Simulation summary

ordered Ga0.75Al0.25P (space group Amm2, No. 38), +1.5% isotropic strain within the (001) plane by GW (G₀W₀@PBE) => theoretical direct band gap 1.955 eV
ZrSi2O6 (space group C222, No. 21) by GGA-PBE => m_e* 0.63 m₀
GeSi5 (space group Imm2, No. 44), +1% uniaxial strain parallel to [001] by HSE06@PBE => theoretical direct band gap 1.679 eV
CsCl-type TiZn, CsCl-type starting geometry by PW91 => arithmetic mean of the Voigt and Reuss shear moduli 49.80 GPa, Young's modulus (Voigt–Reuss–Hill average) 132.5 GPa, elastic stiffness constant C11 145.7 GPa
Ta-Ru-Co compound TaRuCo2 (space group P4/mmm, No. 123) by RPBE => electronic density of states near the Fermi level (within about 0.2 eV) 1.066 states/eV per atom, average Fermi velocity 3.099 10⁵ m/s
LiBiSn2O6 (lithium bismuth tin oxide) (space group P4/mmm, No. 123) by r²SCAN (remark: doubtful) => m_e* 0.53 m₀
cubic Laves phase ZrIr2 by GGA-PBE (remark: doubtful: it includes the strain energy of another functional's geometry) => heat of formation -0.66 eV/atom
Cd2ZnSeTe2 (space group P3m1, No. 156) by Stillinger-Weber (force field) => softest optical mode frequency at q = 0 (negative if unstable) 48.62 cm⁻¹
β-Sb2O3 by HSEsol => theoretical E_g 2.86 eV [experimental value: optical gap 3.32 eV (taking the transition as direct, at an unstated temperature, by diffuse reflectance, on a powder)]
La4Mn3FeSi4 (lanthanum manganese iron silicide) (space group Pmm2, No. 25), +3% isotropic strain within the (001) plane by PET-OMat-S (machine-learned potential) => volume 21.2 Å³ per atom
Ti2NbN3 (titanium niobium nitride) (space group Cmmm, No. 65) by r²SCAN (remark: doubtful: it includes the strain energy of another functional's geometry) => heat of formation -1.70 eV/atom
CaCu5-type YCu5, -1.5% isotropic strain within the (0001) plane by optB88-vdW => strain energy E_s 4.173 meV atom⁻¹, mean in-plane stress (negative in compression) -3.033 GPa
Ti4C3N (space group Pm-3m, No. 221) by GGA-PBE => compression modulus 258 GPa
AlTaO4 (aluminum tantalum oxide) (space group P-4m2, No. 115) by GW (G₀W₀@PBE) => theoretical E_g 4.59 eV
K5CsS6 (potassium cesium sulfide) (space group Amm2, No. 38) by PET-OMAD-S (machine-learned potential) => volume 31.0 Å³ per atom
Ta5NbC6 (tantalum niobium carbide) (space group Pmmm, No. 47), -1.5% isotropic strain within the (001) plane by GGA-PBEsol => maximum first-shell bond length around tantalum 2.220 angstrom, (001) out-of-plane strain 0.913 %
Cs2BiPb3 (space group R-3m) by revPBE (remark: without LO-TO splitting) => highest optical phonon frequency at Γ 70 cm⁻¹
Ba2CuWO6 (space group I4/mmm) by PET-OMat-S (machine-learned potential) => volume 14.0 Å³ per atom [experimental value: Ba2CuWO6 (I4/m): volume 13.37 Å³/atom (diffraction)]
Mg2TiGeO6 (space group R3, No. 146), (0001) plane strained biaxially by +1.5%, remaining dimensions unchanged by GGA-PBEsol => m_e* 1.30 m₀
In3Ga3N4Sb2 (space group Cm, No. 8), -1.5% isotropic strain within the (100) plane by GGA-PBEsol => mean in-plane stress (negative in compression) -2.174 GPa
SnSi4C (space group P3m1, No. 156) by MACE-MPA-0 (machine-learned potential) (remark: doubtful: it relaxed to a cell whose proportions differ from the given one's by over 8%; without LO-TO splitting) => highest optical phonon frequency at Γ 626 cm⁻¹
HfZr2NbO8 (hafnium zirconium niobium oxide) (space group P-4m2, No. 115), (001) plane strained biaxially by +1.5%, remaining dimensions unchanged by r²SCAN (remark: doubtful: the average over energy may be far from the value at the Fermi level itself, and can even change the other way) => electronic density of states near the Fermi level (within about 0.4 eV) 0.247 states/eV per atom
ordered SnS0.75Se0.25, two-dimensional structure, biaxially strained in plane by +2.25% by GGA-PBEsol => average nearest-neighbor distance ⟨d_NN⟩ 2.621 angstrom, vertical height h between the lowest and highest atoms 8.214 angstrom, shortest bond length from Sn to its first coordination sphere 2.575 angstrom, maximum first-shell bond length around tin 3.172 angstrom
Sn2CO6 (space group C222) by revPBE => m_e* 0.41 m₀